Formula, Space group, Case, Functional, Remark, Result, measured
Ni3Sn4, C2/m, -, r2SCAN meta-GGA, -, V/N 18 Å³/atom, volume = 17.86 Å³/atom (diffraction)
cubic Laves phase Fe2Lu, -, -, DFT-LDA, -, V/N 14 Å³/atom, -
SnBa2CsS4Cl, P21/c, -, B3LYP, -, calculated energy band gap 3.9 eV, "SnBa2CsS4Cl (α, monoclinic): band gap = 2.6 eV"
matlockite-type lead bromofluoride, -, -, "r²SCAN+D4, Reuss's bound, as under hydrostatic pressure", -, bulk elastic modulus 41 GPa, -
Ta2K3AsS11, Cc, -, BLYP, it relaxed far from the starting structure, enthalpy of formation -0.9 eV per atom, -
Heusler GaTiNi2, -, -, r²SCAN+D4, -, spin moment at the Ni site 0.00 Bohr magnetons; spin moment at the Ti site 0.00 Bohr magnetons, -
M-type hexaferrite barium ferrite, -, -, r²SCAN+rVV10, -, a 5.858 Å; unit-cell parameter c 23.027 Å, "a = 5.89, c = 23.2 Å (magnetoplumbite)"
BaY2CuO5 (Y211), Pnma, structure relaxed with r2SCAN+D3, HSE06 hybrid DFT, "on the structure from r²SCAN+D3, of the electrons alone, at long wavelengths", optical refractive index 2.05; birefringence δ 0.0541, -
BiPS4 (bismuth thiophosphate), Ibca, -, MS2, -, V/N 24 Å³/atom, volume = 24.13 Å³/atom (diffraction)
A15 trichromium silicide, -, -, r2SCAN meta-GGA, -, spin moment at the Cr site 0.99 Bohr magnetons, -
NbIr, P4/mmm, -, rVV10, -, shear modulus (isotropic average) 103 GPa; aggregate Young's modulus 271 GPa; ν_iso 0.319; elastic stiffness coefficient c11 416 GPa; elastic stiffness coefficient c12 131 GPa; elastic stiffness coefficient c13 183 GPa, Young's modulus = 268 GPa (L1_0)
Cr3Si-type AlMo3, -, -, vdW-DF3-opt2, -, a 4.943 Å, a = 4.95 Å (A15)
Al3Pd2Sm, P6/mmm, -, DFT (PBEsol), -, a 5.383 Å; unit-cell parameter c 4.187 Å, "a = 5.397, c = 4.199 Å (single crystal, 20 K, single-crystal neutron diffraction)"
YCu, Pm-3m, -, BEEF-vdW, -, V/N 21 Å³/atom, -
orthorhombic SiP, Cmc21, -, MS2, -, a 3.511 Å; unit cell dimension b 20.483 Å; unit-cell parameter c 14.925 Å, "a = 3.526, b = 20.563, c = 13.666 Å (293 K, diffraction, on the paper's own axes)"
Ga2Y, P6/mmm, -, PBE0, -, enthalpy of formation -0.8 eV per atom, "formation enthalpy = -204.3 kJ/mol, or -0.7058 eV/atom (powder, high-temperature direct synthesis calorimetry)"
Bi2Hg3S2Cl8, C2/m, -, BLYP, -, a 13.526 Å; unit cell dimension b 7.789 Å; unit-cell parameter c 9.821 Å; β 115.62 °, "a = 12.938, b = 7.383, c = 9.261 Å (on the paper's own axes)"
ZrSnS3, Pnma, -, LAK, -, V/N 26 Å³/atom, "volume = 23.63 Å³/atom (295 K, diffraction)"
clinopyroxene CrLiGe2O6, P21/c, -, r²SCANh, -, calculated lowest direct bandgap 4.24 eV, -
alpha-germanium monosulfide, -, -, DFT (PBE), "of the electrons alone, at long wavelengths", optical refractive index 3.35; birefringence δ 0.103, refractive index = 3.48 (at 589 nm)
VLaI5O16, P21/c, -, revPBE, -, net magnetic moment μ 0.0 μ_B/atom, -
SnGa4S7, Pc, -, RPBE, -, calculated energy band gap 2.1 eV, band gap = 3.1 eV
K2Mn(SO4)2·2H2O, P-1, -, HSE06 hybrid DFT, -, a 6.608 Å; unit cell dimension b 7.483 Å; unit-cell parameter c 10.749 Å; α 72.69 °; β 73.80 °; lattice angle γ 68.98 °, -
A15 AuNb3, -, -, vdW-DF-cx, -, a 5.184 Å, a = 5.203 Å
rock-salt KCl, Fm-3m, -, HSEsol, -, clamped-ion dielectric permittivity ε(∞) 2.27, electronic permittivity = 2.19
hcp Sc, P63/mmc, -, MS2, -, bulk elastic modulus 59 GPa, "bulk modulus = 58.4 GPa (hcp, 298 K)"
NaCl-type barium sulphide, -, -, "r²SCAN+rVV10, at 300 K with vibrations", -, V/N 33 Å³/atom, volume = 32.58 Å³/atom (diffraction)
Ta2Tl4S11, P-1, -, revPBE, it relaxed far from the starting structure, enthalpy of formation -0.6 eV per atom, -
NaCl-type lanthanum phosphide, -, -, DFT (PBEsol), -, V/N 27 Å³/atom, volume = 27.18 Å³/atom (diffraction)
Rb3Ti3O(PO4)3(P2O7), Pca21, -, r²SCAN+D4, -, a 18.275 Å; unit cell dimension b 6.306 Å; unit-cell parameter c 14.793 Å, "a = 18.297, b = 6.304, c = 14.794 Å (orthorhombic, single crystal, 296.15 K, single-crystal XRD, on the paper's own axes)"
Heusler MnRh2Ge, Fm-3m, -, r²SCAN+D4, -, enthalpy of formation -0.6 eV per atom, -
rock-salt lithium fluoride, -, -, vdW-DF3-opt2, -, elastic stiffness coefficient c33 129 GPa; elastic stiffness coefficient c44 63.5 GPa; elastic stiffness coefficient c66 63.5 GPa, C44 = 63.2 GPa (single crystal)